Compound & Symmetry & System & Theory & Result & experiment \\
\hline
PbB$_{2}$O$_{3}$F$_{2}$ & P31m & temperature: 300 & Boltzmann equation in PET-OMat (on a structure that the potential relaxed and DFT didn't) & free path beyond which half of the heat is carried at 300 K by the Boltzmann equation in a learned potential 11.7 nm & - \\
ordered Hf$_{0.5}$Ti$_{0.5}$Cl & R3m & - & r²SCAN & density 5.84 g/cm³; energy above competing phases 11 meV/atom; cohesive energy 4.84 eV/atom; states at Fermi level 0.18 per eV per atom & - \\
Bi$_{2}$InO$_{4}$Br & P4/mmm & - & r²SCAN & net magnetic moment 0.0 μB/atom & - \\
YIr$_{2}$Si$_{2}$ & I4/mmm & - & PBEsol & volume 16 Å³/atom & YIr2Si2 (P4/nmm): volume 16.12 Å³/atom (293 K, diffraction) \\
Th3Cd2C & P4132 & - & r²SCAN & net magnetic moment 0.0 μB/atom & - \\
K$_{3}$WO$_{3}$(PO$_{4}$) & C2/m & - & HSE06 & theoretical band gap 5.8 eV & - \\
MgPd$_{6}$BSb & F$\bar{4}$3m & - & r²SCAN & volume 15 Å³/atom & - \\
Mg$_{2}$TiNiH$_{6}$ & P4/mmm & - & r²SCAN+rVV10, for the best-conducting or the mean polarisation & energy of the lowest plasmon for the best-conducting or the mean polarisation 17.73 eV & - \\